We ran r²SCANh on C4F6 in #166 (at 1.5 GPa) and found that its theoretical smallest valence-to-conduction band gap at the same k-point is 7.339 eV.

We ran HSE06+D3 on AgCN in #183 and found that its theoretical smallest valence-to-conduction band gap at the same k-point is 4.230 eV, its hole conductivity effective mass (directional harmonic mean) is 1.299 m0 and its median optical transition energy is 8.733 eV.

We ran r²SCAN+D3(BJ) on MgAl2GeO6 in #164 (-2.4% biaxial strain in the (0001) plane) and found that its theoretical smallest valence-to-conduction band gap at the same k-point is 1.005 eV.

We ran r²SCANh on ZrGeO4 in I41/a (+4.5% shear strain between [100] and [001]) and found that its theoretical smallest valence-to-conduction band gap at the same k-point is 5.643 eV.

We ran HSE06 hybrid DFT on ordered Sc0.5Ga2.5BN4 in #156 and found that its theoretical smallest valence-to-conduction band gap at the same k-point is 3.520 eV and its hole conductivity effective mass (directional harmonic mean) is 0.722 m0.

When C8H7NO2 in #4 (at 1 GPa) is calculated with HSE06+D3(BJ), the theoretical smallest valence-to-conduction band gap at the same k-point is 3.586 eV.

When Ga4SiC4 in #186 is calculated with DFT (PBEsol), the theoretical smallest valence-to-conduction band gap at the same k-point is 1.769 eV.

When ordered K0.5Na0.5NbO3 in #8 is calculated with WC, the theoretical smallest valence-to-conduction band gap at the same k-point is 2.001 eV.

We ran HSE06 hybrid DFT on Pb2CdSnS4 in #166 and found that its theoretical smallest valence-to-conduction band gap at the same k-point is 0.806 eV.

We ran HSE06 hybrid DFT on Lu2ScAlO6 in C2/m (+1.5% uniaxial strain along [010]) and found that its theoretical smallest valence-to-conduction band gap at the same k-point is 5.542 eV and its hole conductivity effective mass (directional harmonic mean) is 1.227 m0.

When α-Sn2P2O7 is calculated with CAM-B3LYP, the theoretical smallest valence-to-conduction band gap at the same k-point is 7.699 eV.

We ran HSE06+D3 on C4O2Se4 in P21/c (on the lattice of C4O2S4) and found that its theoretical smallest valence-to-conduction band gap at the same k-point is 3.446 eV and its hole conductivity effective mass (directional harmonic mean) is 2.728 m0.

When CsAlTe2 in Immm (at 8 GPa) is calculated with r2SCAN meta-GGA, the theoretical smallest valence-to-conduction band gap at the same k-point is 1.917 eV.

We ran revPBE0 on Ne in Im-3m (+3% biaxial strain in the (001) plane, other dimensions held) and found that its theoretical smallest valence-to-conduction band gap at the same k-point is 15.65 eV. As measured, unstrained Ne (solid, Fm-3m) has a band gap of 21.4 eV (single crystal).

We ran GW (G0W0@HSE06) on TiRuAl2 in #216 (+2.25% biaxial strain in the (111) plane, other dimensions held) and found that its theoretical smallest valence-to-conduction band gap at the same k-point is 0.554 eV.

We ran HSE06 hybrid DFT on Sr2GeTe4 in #11 and found that its theoretical smallest valence-to-conduction band gap at the same k-point is 1.079 eV.

We ran HSEsol on Sc2O2Se in #164 (on the lattice of Tm2O2Se) and found that its theoretical smallest valence-to-conduction band gap at the same k-point is 2.449 eV.

We ran HSE06 hybrid DFT on Ba2Ag2HfSe4S in #8 and found that its theoretical smallest valence-to-conduction band gap at the same k-point is 1.233 eV.

We ran GW (G0W0@r²SCAN) on ordered GaAs0.875Sb0.125 in #121 and found that its theoretical smallest valence-to-conduction band gap at the same k-point is 1.328 eV.

When AgCa2AlTe4 in #121 is calculated with DFT (PBEsol), the theoretical smallest valence-to-conduction band gap at the same k-point is 1.733 eV.

When ordered CaS0.8Se0.2 in #12 is calculated with OFR2, the theoretical smallest valence-to-conduction band gap at the same k-point is 2.903 eV.

We ran mBEEF on MgAl2O4 in R3m (-3.6% uniaxial strain along [11-20]) and found that its theoretical smallest valence-to-conduction band gap at the same k-point is 5.803 eV.

We ran r²SCAN+D3(BJ) on C4H6N4O3Se2 in #2 (at 2 GPa) and found that its theoretical smallest valence-to-conduction band gap at the same k-point is 3.179 eV.

We ran DFT (PBEsol) on CsPbI3 in #63 (on the lattice of TlPbI3) and found that its theoretical smallest valence-to-conduction band gap at the same k-point is 2.089 eV.

When ordered Zr0.5Ti0.5O2 in #119 is calculated with DD-PBE0, the theoretical smallest valence-to-conduction band gap at the same k-point is 4.160 eV. In the lab, Zr0.5Ti0.5O2 (alloy, Pbcn) shows a band gap of 3.65 eV (diffuse reflectance at room temperature).

We ran HSE06+D3(BJ) on CH3F2NOS in P-1 (at 0.5 GPa) and found that its theoretical smallest valence-to-conduction band gap at the same k-point is 6.842 eV.

We ran sX-LDA on ordered NaAlAs0.75P0.25 in #1 (on the lattice of Na4In4As3P) and found that its theoretical smallest valence-to-conduction band gap at the same k-point is 0.846 eV.

When Na2UO4 in #139 is calculated with HSE06 hybrid DFT, the theoretical smallest valence-to-conduction band gap at the same k-point is 4.291 eV.

We ran r2SCAN meta-GGA on SnO2 in #164 and found that its theoretical smallest valence-to-conduction band gap at the same k-point is 2.589 eV. As measured, SnO2 (P42/mnm) has a band gap of 3.62 eV (300 K).

We ran TASK on AlSeCl in #59 (at 2 GPa) and found that its theoretical smallest valence-to-conduction band gap at the same k-point is 2.745 eV.

When SiO2 in Cc is calculated with GW (G0W0@PBE), the theoretical smallest valence-to-conduction band gap at the same k-point is 8.591 eV. When SiO2 (P42/mnm) is measured, the optical gap is 8.75 eV (single crystal, 290 K, optical absorption threshold).

When rhombohedral S in R-3 (+2.25% biaxial strain in the (0001) plane, other dimensions held) is calculated with DFT-LDA, the theoretical smallest valence-to-conduction band gap at the same k-point is 1.763 eV.